At the HSE level, hexagonal potassium fluoride (KF) (space group P6_3/mmc) shows a computed energy gap of 8.02 eV. Experiment gives KF (Fm-3m) an optical gap of 9.8 eV (lowest absorption peak).
At the r2SCANh level, rhombohedral CdGa30P30S (space group R3) (no spin) shows a computed energy gap of 2.32 eV.
At the DD-r2SCANH with spin-orbit coupling level, CuC2N3 (space group Cmcm) shows a computed energy gap of 4.13 eV.
At the HSE06+D3 level, WS2 (space group R3m) shows a computed energy gap of 1.32 eV. As measured, WS2 (R3m) has an optical gap of 2.07 eV (3R).
At the HSE level, cubic Na4Ca(CN2)3 (space group Im-3m) shows a computed energy gap of 4.59 eV.
At the HSE level, tetragonal Re2Fe3Si8 (space group I4_1/a) shows a computed energy gap of 1.72 eV.
According to HSE, rhombohedral CoAl3O6 (space group R3) has a computed energy gap of 4.79 eV.
According to HSE, trigonal Al6Si6B7N7Se6 (space group P3) has a computed energy gap of 2.17 eV.